DFT results

Within HSE06, Cs3Na3P2 [P3m1] is found to have a density of 2.845 g/cm³, a mean distance to the nearest neighbour of 3.164 Å, a lattice constant a of 5.059 Å and a mean distance from the P site to its first shell of neighbours of 3.242 Å.
MnO6SeSr [#149] was studied in PBEsol, where its density equals 4.683 g/cm³, its mean distance to the nearest neighbour equals 1.901 Å, its lattice constant a equals 4.913 Å, its lattice constant c equals 5.386 Å and its mean distance from the Se site to its 6 nearest neighbours equals 1.818 Å.
Within r²SCAN, CoPtZr2 [#11] is found to have a density of 10.25 g/cm³, a mean distance to the nearest neighbour of 2.668 Å, a lattice constant a of 5.374 Å, a lattice constant b of 4.141 Å, a lattice constant c of 6.730 Å and a β of the conventional cell of 109.2 °.
Within r²SCAN+rVV10, ordered Ti0.75Hf0.25S0.25Se1.75 [#8] is found to have a density of 5.572 g/cm³, a mean distance to the nearest neighbour of 2.536 Å, a lattice constant a of 25.07 Å, a lattice constant b of 3.586 Å, a lattice constant c of 6.202 Å and a β of the conventional cell of 104.2 °.
Au2Ni3PdTa2 [#72] (Ibam site ordering, fraction of unlike pairs = 50%) was studied in r²SCAN, where its density equals 15.07 g/cm³, its mean distance to the nearest neighbour equals 2.669 Å, its lattice constant a equals 5.582 Å, its lattice constant b equals 11.08 Å and its lattice constant c equals 7.404 Å.
S8TaV2W [#25] (alternating spin-up and spin-down (010) planes) was studied in r²SCAN+D3(BJ), where its density equals 5.514 g/cm³ and its mean distance to the nearest neighbour equals 2.384 Å.
Within r²SCAN, MgSnAs2 [Cm] is found to have a density of 4.389 g/cm³, a mean distance to the nearest neighbour of 2.582 Å, a lattice constant a of 7.422 Å, a lattice constant b of 4.286 Å, a lattice constant c of 7.393 Å and a β of the conventional cell of 109.6 °.
Within PBEsol, CaCdLa [#107] is found to have a density of 5.150 g/cm³, a mean distance to the nearest neighbour of 3.263 Å, a lattice constant a of 3.673 Å, a lattice constant c of 13.93 Å and a mean distance from the Cd site to its 8 nearest neighbours of 3.274 Å.
Within r²SCAN, Ag2AlBaSe4 [#121] is found to have a density of 5.545 g/cm³, a mean distance to the nearest neighbour of 2.581 Å, a lattice constant a of 7.129 Å, a lattice constant c of 8.200 Å and a mean distance from the Al site to its 4 nearest neighbours of 2.390 Å.
Mn3Pd [P-4m2] was studied in PBEsol, where its density equals 8.785 g/cm³, its mean distance to the nearest neighbour equals 2.585 Å, its lattice constant a equals 3.653 Å, its lattice constant c equals 3.843 Å and its mean distance from the Pd site to its 12 nearest neighbours equals 2.629 Å.
C7H8P2O2 [P-1] was studied in rVV10, where its density equals 1.440 g/cm³, its mean distance to the nearest neighbour equals 1.205 Å, its lattice constant a equals 6.394 Å, its lattice constant b equals 7.334 Å, its lattice constant c equals 10.49 Å and its mean distance from the P site to its first shell of neighbours equals 1.785 Å.
BaIrPbO6 [P312] was studied in r²SCAN, where its density equals 7.024 g/cm³, its mean distance to the nearest neighbour equals 2.054 Å, its lattice constant a equals 5.531 Å, its lattice constant c equals 5.645 Å and its mean distance from the Pb site to its 6 nearest neighbours equals 2.195 Å.
AlB6PSb6 [#44] was studied in r²SCAN, where its density equals 5.486 g/cm³, its mean distance to the nearest neighbour equals 2.217 Å, its lattice constant a equals 3.733 Å, its lattice constant b equals 26.00 Å, its lattice constant c equals 5.322 Å and its mean distance from the B site to its 4 nearest neighbours equals 2.264 Å.
ordered Sn0.625Si0.375 [#115] was studied in r²SCAN, where its density equals 4.872 g/cm³, its mean distance to the nearest neighbour equals 2.624 Å, its lattice constant a equals 4.321 Å, its lattice constant c equals 12.38 Å and its mean distance from the Sn site to its 4 nearest neighbours equals 2.746 Å.
Within r²SCAN, AuC2N3 [#63] is found to have a density of 5.080 g/cm³, a mean distance to the nearest neighbour of 1.317 Å, a lattice constant a of 3.466 Å, a lattice constant b of 5.934 Å, a lattice constant c of 16.72 Å and a mean distance from the Au site to its 2 nearest neighbours of 1.957 Å.
Ba2O2S2Ti [#11] was studied in r²SCAN, where its density equals 4.184 g/cm³, its mean distance to the nearest neighbour equals 2.181 Å, its lattice constant a equals 6.510 Å, its lattice constant b equals 5.988 Å, its lattice constant c equals 8.648 Å and its β of the conventional cell equals 99.67 °.
EuSb2Zn2 [#164] was studied in PBEsol, where its density equals 6.937 g/cm³, its mean distance to the nearest neighbour equals 2.784 Å, its lattice constant a equals 4.486 Å, its lattice constant c equals 7.228 Å and its mean distance from the Zn site to its 11 nearest neighbours equals 3.289 Å. When it is measured, a = 4.494, c = 7.615 Å (X-ray diffraction).
C5H9Br4Hg2NO2 [#1] was studied in HSE06+D3, where its density equals 3.983 g/cm³, its mean distance to the nearest neighbour equals 1.457 Å, its lattice constant a equals 7.518 Å, its lattice constant b equals 9.889 Å, its lattice constant c equals 10.81 Å and its mean distance from the Br site to its first shell of neighbours equals 2.633 Å.
Ag2InO4 [I41/a] was studied in r²SCAN, where its density equals 7.791 g/cm³, its mean distance to the nearest neighbour equals 2.087 Å, its lattice constant a equals 5.784 Å, its lattice constant c equals 10.05 Å and its mean distance from the Ag site to its 4 nearest neighbours equals 2.070 Å.
Within r²SCAN, Ga4NAs2P [R3m] is found to have a density of 5.119 g/cm³, a mean distance to the nearest neighbour of 2.244 Å, a lattice constant a of 3.787 Å, a lattice constant c of 37.11 Å and a mean distance from the P site to its 4 nearest neighbours of 2.341 Å.
MgHf2O5 [Cmcm] was studied in r²SCAN, where its density equals 7.315 g/cm³, its mean distance to the nearest neighbour equals 2.008 Å, its lattice constant a equals 3.939 Å, its lattice constant b equals 10.26 Å, its lattice constant c equals 10.36 Å and its mean distance from the Hf site to its 5 nearest neighbours equals 2.052 Å.
ordered Sn0.5Si1.5O3 [#146] was studied in r²SCAN+rVV10, where its density equals 3.904 g/cm³, its mean distance to the nearest neighbour equals 1.840 Å, its lattice constant a equals 4.832 Å and its mean distance from the Si site to its first shell of neighbours equals 1.829 Å.
Al5P4Se [#166] was studied in r²SCAN, where its density equals 3.343 g/cm³, its mean distance to the nearest neighbour equals 2.502 Å, its lattice constant a equals 3.616 Å, its lattice constant c equals 44.45 Å and its mean distance from the Al site to its 6 nearest neighbours equals 2.563 Å.
Within PBEsol, CaRb2SnTe4 [#121] is found to have a density of 4.769 g/cm³, a mean distance to the nearest neighbour of 3.033 Å, a lattice constant a of 8.729 Å, a lattice constant c of 7.677 Å and a mean distance from the Ca site to its 4 nearest neighbours of 3.085 Å.